DFT results

Within r2SCAN+U, orthorhombic CeNb2O6 (#65) is found to have a volume of 13.7 Å³/atom.

Within DFT-r2SCAN, rhombohedral Ca3NiTcO6 (#167) is found to have a volume of 12.1 Å³/atom.

tetragonal CsZrF5 (#123) was studied in DFT-r2SCAN, where its volume equals 21.9 Å³/atom.

orthorhombic La2LuIr (#62) (NM calculation) was studied in DFT-r2SCAN, where its volume equals 29.6 Å³/atom.

orthorhombic CoScO3 (#62) was studied in r2SCAN+U, where its volume equals 9.3 Å³/atom.

Within DFT-r2SCAN, tetragonal NiCrSbO6 (#102) is found to have a volume of 10.1 Å³/atom.

TlCrSe2 (R3m) was studied in r2SCAN+rVV10, where its volume equals 23.1 Å³/atom.

CsCr2F5 (C2/m) was studied in r2SCAN+U, where its volume equals 17.0 Å³/atom.

Within DFT-r2SCAN, orthorhombic PtGa2MoO6 (#65) is found to have a volume of 10.5 Å³/atom.

Within r2SCAN+D4, tetragonal SbBO2F2 (#100) is found to have a volume of 11.2 Å³/atom.

When K2MnTe2 (Ibam) is measured, the volume is 36.25 Å³/atom (diffraction). orthorhombic K2MnTe2 (#72) was studied in r2SCAN+rVV10, where its volume equals 35.5 Å³/atom.

Within DFT-r2SCAN, trigonal Au4AlSn5 (#156) is found to have a volume of 23.3 Å³/atom.

Within r2SCAN+rVV10, CsNiCrCl6 (Cmc21) is found to have a volume of 25.2 Å³/atom.

monoclinic Pt7Ga3 (#12) was studied in DFT-PBE, where its volume equals 15.4 Å³/atom.

Within r2SCANh, CsTaO3 (Pm-3m) is found to have a volume of 13.8 Å³/atom.

Within DFT-r2SCAN, tetragonal NaCuZnTe2 (#119) is found to have a volume of 25.4 Å³/atom.

In the lab, CrCoGe (P63/mmc) shows a volume of 12.43 Å³/atom (300 K, diffraction). Within DFT-PBE, hexagonal CrCoGe (#189) is found to have a volume of 13.0 Å³/atom.

Within DFT-r2SCAN, Rb4O15 (P1) is found to have a volume of 18.3 Å³/atom.

cubic LiTl3Cl4 (#217) was studied in r2SCAN+rVV10, where its volume equals 26.6 Å³/atom.

Within DFT-r2SCAN, monoclinic Y3Fe4S8 (#5) is found to have a volume of 19.4 Å³/atom.

orthorhombic SrZr2SnS6 (#26) was studied in DFT-r2SCAN, where its volume equals 23.9 Å³/atom.

Within DFT-r2SCAN, TiMoBe4C4 (P63/mmc) is found to have a volume of 8.1 Å³/atom.

Within DFT-r2SCAN, rhombohedral Cu3BSe3 (#146) is found to have a volume of 18.9 Å³/atom.

monoclinic TlMnTe2 (#12) was studied in DFT-r2SCAN, where its volume equals 33.4 Å³/atom.

tetragonal SrAl2ThO6 (#139) was studied in DFT-r2SCAN, where its volume equals 10.8 Å³/atom.

Experiment gives MgMo2O7 (P21/c) a volume of 15.68 Å³/atom (diffraction). MgMo2O7 (P42/m) was studied in DFT-r2SCAN, where its volume equals 35.7 Å³/atom.

Within r2SCAN+U+rVV10, hexagonal TlFeF4 (#189) is found to have a volume of 15.7 Å³/atom.

rhombohedral Hg3TeCl4 (#146) was studied in DFT-PBE, where its volume equals 36.0 Å³/atom.

cubic VReRuGe (#216) was studied in DFT-r2SCAN, where its volume equals 13.6 Å³/atom.

When BiOI (P4/nmm) is measured, the volume is 24.34 Å³/atom (295 K, diffraction). matlockite-type BiOI was studied in HSE06+D3, where its volume equals 23.2 Å³/atom.

Within DFT-r2SCAN, Sr2ZnS3 (Pnma) is found to have a volume of 23.6 Å³/atom.

rhombohedral Co3ZnH (#160) was studied in DFT-PBEsol, where its volume equals 9.1 Å³/atom.